tin dioxide (SnO2) in #137 by PBEsol → cell volume per atom 11.4 Å^3/atom [observed: SnO2 (P42/mnm): volume = 11.97 Å³/atom (diffraction)]
TaWSSe3 in #156 by HSE06+D3(BJ) → cell volume per atom 19.2 Å^3/atom
zinc blende beryllium selenide in #216 by r2SCAN+D4 → cell volume per atom 17.0 Å^3/atom
Sc2ZnAl3 in #166, +1.5% biaxial strain in the (0001) plane by PBEsol → cell volume per atom 17.7 Å^3/atom
cadmium telluride (CdTe) by r2SCAN-L → cell volume per atom 35.6 Å^3/atom [observed: volume = 34.01 Å³/atom (diffraction)]
Ba2MnTeO6 in #225, -0.75% biaxial strain in the (001) plane by PBE0 (remark: not the ground state) → cell volume per atom 13.8 Å^3/atom [observed: unstrained Ba2MnTeO6 (Fm-3m): volume = 13.82 Å³/atom (2 K, diffraction)]
SnGe3S2Se2 in R3m, at 6 GPa by SG4 → cell volume per atom 19.5 Å^3/atom
MoPt2 in Immm by AM05 → cell volume per atom 14.7 Å^3/atom [observed: volume = 15.06 Å³/atom (diffraction)]
TiPtS3Te in #156 by HSE06+D3(BJ) → cell volume per atom 19.7 Å^3/atom
HfPt4Se9Te in P3m1, +0.8% biaxial strain in the (0001) plane by r2SCAN+D3(BJ) → cell volume per atom 22.4 Å^3/atom
CaSn2Se3 in #139 by HISS → cell volume per atom 26.9 Å^3/atom
In3AsS2 in #12 by PBEsol → cell volume per atom 21.9 Å^3/atom
zinc-blende ZnS in F-43m by r²SCAN → cell volume per atom 19.6 Å^3/atom [observed: volume = 19.78 Å³/atom (diffraction)]
MgCdS2 in #156, -2% uniaxial strain along [1-100] by r²SCAN → cell volume per atom 23.9 Å^3/atom
aluminum niobate (AlNbO4) in #13 by PBEsol → cell volume per atom 10.0 Å^3/atom
cinnabar (HgS) in P3221, +3% biaxial strain in the (0001) plane by rev-vdW-DF2 → cell volume per atom 25.6 Å^3/atom [observed: unstrained HgS (P3221): volume = 23.55 Å³/atom (diffraction)]